Computed values

Calculations on perovskite LaInO₃ with AM05 yield a volume of 14 Å^3/atom. In experiments on it, the volume is 13.97 Å³/atom (295 K, diffraction).
Calculations on MgCd₂Hg₂O₅ [P1] with r2SCAN yield a volumetric mass density of 7.686 g cm⁻³, a mean nearest-neighbor separation of 2.091 angstrom, a lattice constant a of 5.054 angstrom, a unit-cell parameter b of 6.123 angstrom, a c-axis lattice parameter of 6.128 angstrom and an average distance from Cd to its 4 nearest neighbors of 2.194 angstrom.